First-principles data

Formula & Space group & System & Method & Remark & Result & experiment \\
\hline
C7BrF4N & Pna21, no. 33 & external pressure of 1 GPa & revM11 & - & theoretical min. direct gap 9.314 eV & - \\
NaClF6 & R-3 & - & PBEsol+D3 & - & formation energy from the elements -1.30 eV atom⁻¹ & - \\
BaBi4O6Br2 & I4/mmm & - & rVV10 & - & cell volume per atom 20.5 Å³/atom & - \\
ZrMo3Se6Te2 & P3m1 & - & r²SCAN+rVV10 & - & formation energy from the elements -0.62 eV atom⁻¹ & - \\
Cs4RbAuO2Se & P4/mmm, no. 123 & - & GGA-PBEsol & - & cell volume per atom 35.0 Å³/atom & - \\
As2SeSBr2 & Pm, no. 6 & - & HSE06+D3 & - & theoretical energy gap 1.70 eV & - \\
Mn2Ni5Si & Pbam, no. 55 & - & MACE-MPA-0 (machine-learned potential) & - & cell volume per atom 11.6 Å³/atom & - \\
MnFeCo3PtNi2 & P2/m, no. 10 & +3.6% biaxial strain parallel to (001) & HSE & - & D(E) averaged from about 0.2 eV below to about 0.2 eV above EF 0.235 states/eV per atom; spin polarisation near the Fermi level -25.53 %; maximum local spin moment 3.967 μB & - \\
Al2TaPO8 & Cmmm, no. 65 & external pressure of 6 GPa & PET-OMat-S (machine-learned potential) & - & cell volume per atom 9.2 Å³/atom & - \\
SiN2 & Pa-3, no. 205 & -2.4% [001] uniaxial strain & HSE & - & crystallographic density Dx 4.389 g/cm³; average distance from each atom to its closest neighbor 1.580 Å; shortest N nearest-neighbour distance 1.449 Å; d_max from N to its first coordination shell 1.449 Å; average transverse strain 0.387 % & - \\
Sr6IrO & P-31m, no. 162 & +1.6% [0001] uniaxial strain & HISS & - & D(E) averaged from about 0.2 eV below to about 0.2 eV above EF 0.573 states/eV per atom; elastic strain energy 2.060 meV/atom; uniaxial stress (tension positive) 0.970 GPa & - \\
NaOsBr6 & R-3m, no. 166 & external pressure of 1 GPa & GGA-PBEsol & - & D(E) averaged from about 0.2 eV below to about 0.2 eV above EF 0.641 states/eV per atom; spin polarisation near the Fermi level 13.84 %; maximum local spin moment 1.635 μB & - \\
Sc2Al3BN6 & R3, no. 146 & keeping the Ga2Al3BN6 lattice & HSE & - & theoretical min. direct gap 4.809 eV & - \\
cubic Pb2ScNbO6 & Fm-3m & - & GGA-PBEsol & - & CBM effective mass 0.27 m_e & - \\
HfTiNi & Pnma, no. 62 & - & r²SCAN+rVV10 & - & cell volume per atom 16.3 Å³/atom & - \\
IrNiCu3Al5 & P4mm, no. 99 & - & r²SCAN+rVV10 & - & formation energy from the elements -0.47 eV atom⁻¹ & - \\
Sr2IrRhZn4 & Amm2, no. 38 & sheared by +2.25% between the [001] and [100] axes & GGA-PBEsol & - & D(E) averaged from about 0.2 eV below to about 0.2 eV above EF 0.516 states/eV per atom; elastic strain energy 0.503 meV/atom; shear stress σs 0.352 GPa & - \\
In3Al5PAs7 & Pm, no. 6 & - & rSCAN & - & mh* (harmonic average over directions) 0.234 m_e; median optical transition energy E_med 4.529 eV & - \\
MoCoGe & Pnma, no. 62 & external pressure of 4 GPa & GGA-PBEsol & - & cell volume per atom 12.9 Å³/atom & - \\
CsSrBi & P4/nmm, no. 129 & - & LDA & - & bulk elastic modulus 17 GPa & - \\
LaCuZn2Si & Imm2 & - & PET-OMAD-S (machine-learned potential) & - & lowest Γ-point phonon frequency excluding acoustic modes (imaginary reported as negative) 80.40 cm⁻¹ & - \\
Ca2FeO3Cl & P4/nmm, no. 129 & +1% biaxial strain parallel to (001) & SevenNet-l3i5 (machine-learned potential) & - & cell volume per atom 15.1 Å³/atom & unstrained Ca2FeO3Cl (P4/nmm): volume 14.44 Å³/atom (diffraction) \\
Bi3Te2S2 & C2/m & - & OFR2 & - & cell volume per atom 32.3 Å³/atom & - \\
MgSnTe2 & P4/nmm, no. 129 & - & WC & doubtful & index of refraction at 589 nm 4.053 & - \\
PdRu6 & R-3m, no. 166 & - & GGA-PBEsol & - & elastic stiffness constant C33 609.9 GPa; elastic stiffness constant C44 149.6 GPa; Voigt-Reuss-Hill Poisson ratio ν_VRH 0.262; vL (polycrystal) 6.652 km s⁻¹; polycrystalline transverse sound velocity 3.778 km s⁻¹; Debye characteristic temperature from elastic data 524.8 K & - \\
GeCl3 & R-3, no. 148 & - & r²SCAN+D3(BJ) & - & photon energy at which the absorption coefficient reaches 10 μm⁻¹ 4.037 eV; reflectivity R(λ = 589 nm) 8.975 %; index of refraction at 589 nm 1.855; optical extinction coefficient at a wavelength of 589 nm 0.000; index of refraction at 193 nm 2.236; optical extinction coefficient at a wavelength of 193 nm 0.457 & - \\
C12H12N2Te2 & P-1, no. 2 & external pressure of 2 GPa & HSE06+D3(BJ) & doubtful: the cell isn't fully relaxed & theoretical min. direct gap 1.955 eV; mh* (harmonic average over directions) 0.934 m_e & - \\
NbPt3 & Pm-3m, no. 221 & keeping the NbIr3 lattice & optB88-vdW & - & bulk elastic modulus 337 GPa & - \\
LiClF6 & R-3, no. 148 & - & r²SCAN+D3(BJ) & - & theoretical energy gap 3.58 eV & - \\
Ba2UZnO6 & Fm-3m & - & GGA-PBEsol & doubtful & mh* (harmonic average over directions) 1.310 m_e & - \\
Pb3GeSe4 & I4/mmm, no. 139 & - & evGW@r²SCAN & - & photon energy at which the absorption coefficient reaches 10 μm⁻¹ 1.494 eV; reflectivity R(λ = 589 nm) 52.42 %; index of refraction at 589 nm 5.629; optical extinction coefficient at a wavelength of 589 nm 1.839; index of refraction at 193 nm 0.774; optical extinction coefficient at a wavelength of 193 nm 1.566 & - \\
Mn2B (dimanganese boride) & I4/mcm, no. 140 & [100] axis strained by +3%, remaining dimensions unchanged & AM05 & - & D(E) averaged from about 0.2 eV below to about 0.2 eV above EF 0.823 states/eV per atom & - \\